Calculated properties

Within PET-OMat-S (machine-learned potential), Sr2MnFeO6 (space group Fm-3m, No. 225) is found to have an aggregate compressional wave velocity V_P of 6.565 km/s, an aggregate shear-wave velocity V_S of 3.869 km/s and a Debye characteristic temperature from elastic data of 558.9 K. germania (GeO2) (space group Fm-3m, No. 225) was studied in PBE, where its volume per atom equals 9.7 Å3/atom. In the lab, GeO2 (P42/mnm) shows a volume of 9.23 Å³/atom (diffraction). Within WC, trigonal Te (space group P3221) (-0.8% uniaxial strain along [11-20]) is found to have a volume per atom of 31.7 Å3/atom. When unstrained Te (P3121) is measured, the volume is 33.94 Å³/atom (diffraction). MgCdZn2Se4 (space group Pm, No. 6) (+0.8% biaxial strain in the (001) plane) was studied in PET-MAD-S 1.6+D3(BJ) (machine-learned potential), where its E_strain equals 0.860 meV per atom and its ⟨σ_∥⟩ (tension positive) equals 0.715 GPa. ScGaN2 (space group R-3m, No. 166) was studied in MACE-MPA-0+D3(BJ) (machine-learned potential), where its E_form equals -1.15 eV/atom. Within PBE, TiTaNb2N4 (space group P2/m, No. 10) (at 2.5 GPa) is found to have a volume per atom of 10.4 Å3/atom. Within PBE+D3(BJ), In3Ga5Te3Se5 (space group P3m1) (-3% biaxial strain in the (0001) plane) is found to have a volume per atom of 27.0 Å3/atom. Within optB88-vdW, RbPbI2Br (space group Pmmm) (at 1.5 GPa) (remark: doubtful) is found to have an electron effective mass of 0.23 mₑ. DyCo8NiSi2 (space group I41/amd, No. 141) was studied in PBE, where its length of lattice vector a equals 9.642 Å and its unit cell dimension c equals 6.265 Å. Within LDA, CaCu5-type YCu5 (space group P6/mmm) (-1.5% biaxial strain in the (0001) plane) (remark: doubtful: the average over energy may be far from the value at the Fermi level itself, and can even change the other way) is found to have an average DOS within approximately ±0.2 eV of the Fermi level of 0.513 states/eV per atom. Within PBE, CsGeI2Br (space group Pmmm, No. 47) is found to have a length of lattice vector a of 4.478 Å, a lattice constant b of 5.527 Å, a unit cell dimension c of 8.206 Å, a D_calc of 4.409 g/cm3, an avg. NN distance r_NN of 3.150 Å and a shortest bond length from I to its first coordination sphere of 3.071 Å. Pd (space group Fm-3m) was studied in PBE, where its volume per atom equals 15.3 Å3/atom. Experimentally, Pd (Fm-3m) has a volume of 14.75 Å³/atom (diffraction).